Crystal	Symmetry	System	Functional	Remark	Volume [Å³/atom]	expt.
ordered Cs0.5Rb1.5S	#115	-	r2SCAN	-	40.8	-
Al6 As4 Ga1 Sb3	#160	-	GAM	-	27.0	-
Cd2 O1 Te1	#122	(001) biaxial strain, ε = -1.5%	r2SCAN	-	23.6	-
Ag1 Al1 Ca2 Te4	#121	-	r2SCAN	-	37.3	-
Ba1 Ra1 Se2	#123	SL with (m, n) = (1, 1)	PBEsol	-	36.8	-
ordered NaHgTe0.25Se0.75	#8	-	PBEsol	-	28.2	-
HfTeSe	C2/m	at 2 GPa	HSE06+D3(BJ)	-	25.0	-
Rh5 W1	#189	-	r2SCAN	-	14.0	-
InBSb2	P-4m2	-1% uniaxial strain along [100]	HSE06	-	25.4	-
Mg1 N2 Zr1	#166	-	r2SCAN	-	11.4	-
Rb2YScSe4	P2/m	-	SevenNet-0 (machine-learned potential)	-	29.8	-
Mg2ScSn	P4/mmm	at 4 GPa	PET-OMAD-S (machine-learned potential)	-	19.8	-
Al1 Mg2	#194	-	PET-MAD-S 1.6 (machine-learned potential)	-	20.1	-
ordered KI0.5Br1.5	#12	-	PET-OMAD-S (machine-learned potential)	-	39.9	-
TiGeO4	P-421m	-	PBEsol	-	9.9	-
Al3 Cu1 Ru2	#65	-	rev-vdW-DF2	-	13.4	-
MnCo2Al	Fm-3m	-	HSE12s	doubtful	14.2	-
Al1 Mo2 Rh1	#47	-	PET-MAD-S 1.6 (machine-learned potential)	-	14.7	-
Nb1 O1 Sc3	#221	-	SCAN+rVV10	-	17.2	-
ordered AlW0.5Mo0.5	#225	-	optB86b-vdW	-	15.1	-
Bi1 La1 Y1	#69	-	r2SCAN	-	31.0	-
Sn1 Te4 Ti1	#17	-	PET-MAD-S 1.6 (machine-learned potential)	-	31.1	-
Cu2 Sn1 Zr1	#225	-	PET-MAD-S 1.6 (machine-learned potential)	-	16.4	-
WRh	P4/nmm	-	MS1	-	14.7	-
ordered CdS0.75Te0.25	#65	-	PBEsol	-	21.5	-
Hf1 Mo1 Si4 Ti2	#6	-	HISS+SOC	-	14.7	-
Ba1 Cd2 P2	#139	-	HSE06	-	24.9	-
Li2O	Pnma	-	r²SCAN+D4	-	7.5	Li2O (Fm-3m): volume = 8.23 Å³/atom (diffraction)
Au1 Ga1 Se2	#84	-	MACE-MPA-0+D3(BJ) (machine-learned potential)	-	28.6	-
Ti5Al2	C2/m	at 12 GPa	LDA	-	14.5	-
Mg2Be2SSe3	P3m1	-	PBEsol	-	20.5	-
GeSn3	Cmme	-	SOGGA	-	33.0	-